At the MACE-MPA-0 (machine-learned potential) level, TaSiC2 (P63mc) shows a bulk modulus of 165 GPa.
At the DFT-LDA level, Zn₄CdTe₅ (I4̄m2) (under uniaxial strain of -0.5% in the [001] direction) shows a lattice constant a of 4.307 Å, a lattice constant c of 30.39 Å, a density of 5.960 g/cm³, a mean distance to the nearest neighbour of 2.621 Å, a shortest distance from Te to its first shell of neighbours of 2.603 Å and a longest distance from Te to its first shell of neighbours of 2.755 Å.
According to r2SCAN+rVV10, GaInO₂ (P4mm) has a density of 5.757 g/cm³, a mean distance to the nearest neighbour of 2.022 Å, a lattice constant a of 3.670 Å, a lattice constant c of 4.637 Å and a mean distance from the In site to its 4 nearest neighbours of 2.262 Å.
At the DFT-LDA level, Co3PdSi4 (R3) (at 4 GPa) shows a density of states within about 0.2 eV of the Fermi level of 0.412 states/eV per atom.
At the GGA-PBEsol level, ZnCd₂MgTe₄ (P3m1) shows an elastic Debye temperature of 171.8 K.
At the PBE+D4 level, LiAg₅F₆ (P3̄m1) (-2% equibiaxial strain in (0001)) shows a density of states within about 0.4 eV of the Fermi level of 0.071 states/eV per atom.
At the GGA-PBEsol level, NbTa₆C₇ (R3̄m) (-1% equibiaxial strain in (0001)) shows a lattice constant a of 3.111 Å, a lattice constant c of 54.27 Å, a density of 13.83 g/cm³, a mean distance to the nearest neighbour of 2.210 Å, a shortest distance from Ta to its first shell of neighbours of 2.203 Å and a longest distance from Ta to its first shell of neighbours of 2.215 Å.
According to MS2, L12 Fe3Ni (Pm-3m) (on the lattice of Fe3Pt) has a density of states within about 0.2 eV of the Fermi level of 1.040 states/eV per atom, a mean Fermi velocity of 3.020 10⁵ m/s, a spin polarisation near the Fermi level of -63.45 % and a largest spin moment on one atom of 2.637 μB.
At the DFT-LDA level, Pb₄Pt (Ccce) (using the PtSn₄ cell parameters) (remark: doubtful) shows a density of states within about 0.4 eV of the Fermi level of 0.358 states/eV per atom.
According to MACE-MPA-0 (machine-learned potential), Sn₂Fe₂Ho (I4/mmm) has an energy of formation of -0.11 eV/atom.
According to r²SCAN, NbSb₂ (niobium diantimonide) (C2/m) (-0.8% equibiaxial strain in (010)) has a lattice constant a of 10.20 Å, a lattice constant b of 3.696 Å, a lattice constant c of 8.330 Å, a density of 8.219 g/cm³, a mean distance to the nearest neighbour of 2.853 Å and a shortest distance from Sb to its first shell of neighbours of 2.794 Å. Experimentally, NbSb2 (C2/m) has a = 10.237, b = 3.631, c = 8.331 Å (polycrystal, 295 K, X-ray diffraction, on the paper's own axes). Experimentally, unstrained NbSb2 (monoclinic, C2/m) has a density of 8.22 g/cm³.
At the GGA-PBEsol level, YLuO₃ (P3m1) shows a volume of 12.7 Å³/atom.